Calculated properties

HfSiC2 (P6_3mc), at 5 GPa; PET-MAD-S 1.6 (machine-learned potential); lattice thermal conductivity (κ_xx + κ_yy + κ_zz)/3 at 300 K 39.19 W/(m K); lattice thermal conductivity κ_⊥ (normal to c) at 300 K 46.49 W/(m K); c-axis lattice thermal conductivity at 300 K 24.57 W/(m K); mean κ_lat of the monoisotopic crystal at T = 300 K 40.43 W/(m K)
Al3PSb2 (I-4m2), +1% biaxial strain in the (110) plane; PET-OMAD-S+D3(BJ) (machine-learned potential); lattice thermal conductivity (κ_xx + κ_yy + κ_zz)/3 at 300 K 21.16 W/(m K); lattice thermal conductivity κ_⊥ (normal to c) at 300 K 23.54 W/(m K); mean κ_lat of the monoisotopic crystal at T = 300 K 21.42 W/(m K)
CsYO2 (P6_3/mmc); PET-OMat-S (machine-learned potential); lattice thermal conductivity (κ_xx + κ_yy + κ_zz)/3 at 300 K 4.703 W/(m K); lattice thermal conductivity κ_⊥ (normal to c) at 300 K 5.510 W/(m K); c-axis lattice thermal conductivity at 300 K 3.091 W/(m K); mean κ_lat of the monoisotopic crystal at T = 300 K 4.704 W/(m K)
LiGeN (P6_3mc); DFT-r2SCAN; lattice thermal conductivity (κ_xx + κ_yy + κ_zz)/3 at 300 K 12.96 W/(m K); lattice thermal conductivity κ_⊥ (normal to c) at 300 K 16.30 W/(m K); c-axis lattice thermal conductivity at 300 K 6.302 W/(m K); mean κ_lat of the monoisotopic crystal at T = 300 K 13.63 W/(m K)
BeCN2 (I-42d); PET-OMat-S (machine-learned potential); lattice thermal conductivity (κ_xx + κ_yy + κ_zz)/3 at 300 K 20.09 W/(m K); lattice thermal conductivity κ_⊥ (normal to c) at 300 K 16.71 W/(m K); c-axis lattice thermal conductivity at 300 K 26.84 W/(m K); mean κ_lat of the monoisotopic crystal at T = 300 K 20.12 W/(m K)
ordered Mg0.5Zn0.5O (Pmn2_1); PET-OMat-S+D3(BJ) (machine-learned potential); lattice thermal conductivity (κ_xx + κ_yy + κ_zz)/3 at 300 K 22.20 W/(m K); mean κ_lat of the monoisotopic crystal at T = 300 K 23.54 W/(m K)
ordered Cd0.25Hg0.75Te (P-43m); DFT-r2SCAN; lattice thermal conductivity (κ_xx + κ_yy + κ_zz)/3 at 300 K 0.878 W/(m K); mean κ_lat of the monoisotopic crystal at T = 300 K 0.879 W/(m K)
GeSi5 (Imm2), -1.5% uniaxial strain along [010]; PET-MAD-S 1.6 (machine-learned potential); lattice thermal conductivity (κ_xx + κ_yy + κ_zz)/3 at 300 K 65.57 W/(m K); mean κ_lat of the monoisotopic crystal at T = 300 K 72.13 W/(m K)
wurtzite BAs; PET-MAD-S 1.6 (machine-learned potential); lattice thermal conductivity (κ_xx + κ_yy + κ_zz)/3 at 300 K 961.2 W/(m K); lattice thermal conductivity κ_⊥ (normal to c) at 300 K 1014 W/(m K); c-axis lattice thermal conductivity at 300 K 855.3 W/(m K); mean κ_lat of the monoisotopic crystal at T = 300 K 1087 W/(m K) [measured: BAs (F-43m): thermal conductivity 1320 W/(m K) (295 K), thermal conductivity 1200 W/(m K) (300 K); BAs (cubic, F-43m): thermal conductivity 1300 W/(m K)]
B4PAs2Sb (Pmm2), -0.5% biaxial strain in the (100) plane; PET-OMat-S (machine-learned potential); lattice thermal conductivity (κ_xx + κ_yy + κ_zz)/3 at 300 K 188.2 W/(m K); mean κ_lat of the monoisotopic crystal at T = 300 K 216.7 W/(m K)
L-Mg2NF, -2% biaxial strain in the (110) plane; PET-OMat-S (machine-learned potential); lattice thermal conductivity (κ_xx + κ_yy + κ_zz)/3 at 300 K 13.49 W/(m K); lattice thermal conductivity κ_⊥ (normal to c) at 300 K 15.45 W/(m K); c-axis lattice thermal conductivity at 300 K 9.565 W/(m K); mean κ_lat of the monoisotopic crystal at T = 300 K 13.75 W/(m K)
Mg3ZnO4 (Pm-3m); PET-MAD-S 1.6 (machine-learned potential); lattice thermal conductivity (κ_xx + κ_yy + κ_zz)/3 at 300 K 19.61 W/(m K); mean κ_lat of the monoisotopic crystal at T = 300 K 20.46 W/(m K)
Al2BAs3 (P3m1), -0.5% uniaxial strain along [0001]; PET-OMAD-S (machine-learned potential); lattice thermal conductivity (κ_xx + κ_yy + κ_zz)/3 at 300 K 27.61 W/(m K); lattice thermal conductivity κ_⊥ (normal to c) at 300 K 30.00 W/(m K); c-axis lattice thermal conductivity at 300 K 22.84 W/(m K); mean κ_lat of the monoisotopic crystal at T = 300 K 27.77 W/(m K)
GaBP2 (P-4m2), +1% uniaxial strain along [001]; PET-OMAD-S (machine-learned potential); lattice thermal conductivity (κ_xx + κ_yy + κ_zz)/3 at 300 K 79.28 W/(m K); lattice thermal conductivity κ_⊥ (normal to c) at 300 K 90.23 W/(m K); c-axis lattice thermal conductivity at 300 K 57.38 W/(m K); mean κ_lat of the monoisotopic crystal at T = 300 K 86.91 W/(m K)
MgZnS2 (I-42d); DFT-r2SCAN; lattice thermal conductivity (κ_xx + κ_yy + κ_zz)/3 at 300 K 14.13 W/(m K); lattice thermal conductivity κ_⊥ (normal to c) at 300 K 13.80 W/(m K); c-axis lattice thermal conductivity at 300 K 14.79 W/(m K); mean κ_lat of the monoisotopic crystal at T = 300 K 14.60 W/(m K)
Ca3CdF8 (Pm-3m); DFT-r2SCAN (remark: doubtful: two programs disagree under PBEsol); lattice thermal conductivity (κ_xx + κ_yy + κ_zz)/3 at 300 K 5.172 W/(m K); mean κ_lat of the monoisotopic crystal at T = 300 K 5.192 W/(m K)
CaMg2Sb2 (P-3m1); DFT-r2SCAN; lattice thermal conductivity (κ_xx + κ_yy + κ_zz)/3 at 300 K 5.490 W/(m K); lattice thermal conductivity κ_⊥ (normal to c) at 300 K 5.739 W/(m K); c-axis lattice thermal conductivity at 300 K 4.992 W/(m K); mean κ_lat of the monoisotopic crystal at T = 300 K 5.566 W/(m K) [measured: thermal conductivity 4.55 W/(m K) (polycrystal, 295 K, laser flash)]
HfSe2 (R-3m), at 0.5 GPa; PET-OMat-S+D3(BJ) (machine-learned potential); lattice thermal conductivity (κ_xx + κ_yy + κ_zz)/3 at 300 K 7.010 W/(m K); lattice thermal conductivity κ_⊥ (normal to c) at 300 K 9.423 W/(m K); c-axis lattice thermal conductivity at 300 K 2.184 W/(m K); mean κ_lat of the monoisotopic crystal at T = 300 K 7.077 W/(m K)
rock-salt SrO (Fm-3m); PET-MAD-S 1.6 (machine-learned potential); lattice thermal conductivity (κ_xx + κ_yy + κ_zz)/3 at 300 K 12.96 W/(m K); mean κ_lat of the monoisotopic crystal at T = 300 K 13.00 W/(m K) [measured: thermal conductivity 10 W/(m K) (ceramic, 298 K)]
β-Mg2Si; DFT-r2SCAN; lattice thermal conductivity (κ_xx + κ_yy + κ_zz)/3 at 300 K 12.92 W/(m K); mean κ_lat of the monoisotopic crystal at T = 300 K 14.06 W/(m K) [measured: thermal conductivity 8 W/(m K)]
Na5CuO2Te (P4/mmm); DFT-r2SCAN; lattice thermal conductivity (κ_xx + κ_yy + κ_zz)/3 at 300 K 2.667 W/(m K); lattice thermal conductivity κ_⊥ (normal to c) at 300 K 2.953 W/(m K); c-axis lattice thermal conductivity at 300 K 2.095 W/(m K); mean κ_lat of the monoisotopic crystal at T = 300 K 2.682 W/(m K)
Zn2SiO4 (I-42m), at 6 GPa; DFT-r2SCAN; lattice thermal conductivity (κ_xx + κ_yy + κ_zz)/3 at 300 K 15.11 W/(m K); lattice thermal conductivity κ_⊥ (normal to c) at 300 K 12.74 W/(m K); c-axis lattice thermal conductivity at 300 K 19.85 W/(m K); mean κ_lat of the monoisotopic crystal at T = 300 K 15.67 W/(m K)
zinc-blende ZnS; DFT-PBEsol (remark: doubtful: two programs disagree under PBEsol); lattice thermal conductivity (κ_xx + κ_yy + κ_zz)/3 at 300 K 41.16 W/(m K); mean κ_lat of the monoisotopic crystal at T = 300 K 48.11 W/(m K) [measured: thermal conductivity 27 W/(m K) (m-ZnS grade)]
GeSi2 (Imma), +0.5% uniaxial strain along [010]; PET-OMat-S (machine-learned potential); lattice thermal conductivity (κ_xx + κ_yy + κ_zz)/3 at 300 K 48.42 W/(m K); mean κ_lat of the monoisotopic crystal at T = 300 K 54.24 W/(m K)
AlN (F-43m), at 1.5 GPa; DFT-r2SCAN; lattice thermal conductivity (κ_xx + κ_yy + κ_zz)/3 at 300 K 322.4 W/(m K); mean κ_lat of the monoisotopic crystal at T = 300 K 323.0 W/(m K) [measured: AlN (wurtzite, P63mc) at ambient pressure: thermal conductivity 2.85 W/(cm K) (300 K, highest measured value)]
ordered Al0.8Ga0.2N (R-3m); DFT-PBEsol (remark: doubtful); lattice thermal conductivity (κ_xx + κ_yy + κ_zz)/3 at 300 K 22.02 W/(m K); c-axis lattice thermal conductivity at 300 K 14.02 W/(m K); mean κ_lat of the monoisotopic crystal at T = 300 K 22.12 W/(m K)
InGa2AlO6 (R-3), at 10 GPa; PET-OMat-S+D3(BJ) (machine-learned potential); lattice thermal conductivity (κ_xx + κ_yy + κ_zz)/3 at 300 K 7.468 W/(m K); lattice thermal conductivity κ_⊥ (normal to c) at 300 K 7.215 W/(m K); c-axis lattice thermal conductivity at 300 K 7.974 W/(m K); mean κ_lat of the monoisotopic crystal at T = 300 K 7.488 W/(m K)
ZnSe, +2.25% shear strain between [110] and [001]; DFT-r2SCAN; lattice thermal conductivity (κ_xx + κ_yy + κ_zz)/3 at 300 K 18.47 W/(m K); mean κ_lat of the monoisotopic crystal at T = 300 K 19.61 W/(m K) [measured: unstrained ZnSe (F-43m): thermal conductivity 18 W/(m K) (300 K, CVD material)]
BaSrAlTaO6 (F-43m); DFT-PBEsol (remark: doubtful: two programs disagree under PBEsol); lattice thermal conductivity (κ_xx + κ_yy + κ_zz)/3 at 300 K 6.473 W/(m K); mean κ_lat of the monoisotopic crystal at T = 300 K 6.487 W/(m K)
TiGeO4 (I4_1/a); PET-OMat-S+D3(BJ) (machine-learned potential); lattice thermal conductivity (κ_xx + κ_yy + κ_zz)/3 at 300 K 4.793 W/(m K); lattice thermal conductivity κ_⊥ (normal to c) at 300 K 5.671 W/(m K); c-axis lattice thermal conductivity at 300 K 3.036 W/(m K); mean κ_lat of the monoisotopic crystal at T = 300 K 4.822 W/(m K)
ferroelectric LiNbO3 (R3c), at 6 GPa; DFT-r2SCAN; lattice thermal conductivity (κ_xx + κ_yy + κ_zz)/3 at 300 K 6.989 W/(m K); lattice thermal conductivity κ_⊥ (normal to c) at 300 K 6.406 W/(m K); c-axis lattice thermal conductivity at 300 K 8.156 W/(m K); mean κ_lat of the monoisotopic crystal at T = 300 K 7.010 W/(m K) [measured: LiNbO3 (R3c) at ambient pressure: thermal conductivity 4.5 W/(m K) (single crystal, in the basal plane, 300 K), thermal conductivity 4.4 W/(m K) (single crystal, along c, 300 K); LiNbO3 (trigonal, R3c) at ambient pressure: thermal conductivity 4.2 W/(m K) (298 K)]
ordered Sc0.5Ga0.5N (R-3m), +2% uniaxial strain along [0001]; PET-OMat-S+D3(BJ) (machine-learned potential); lattice thermal conductivity (κ_xx + κ_yy + κ_zz)/3 at 300 K 9.030 W/(m K); lattice thermal conductivity κ_⊥ (normal to c) at 300 K 9.725 W/(m K); c-axis lattice thermal conductivity at 300 K 7.639 W/(m K); mean κ_lat of the monoisotopic crystal at T = 300 K 9.065 W/(m K)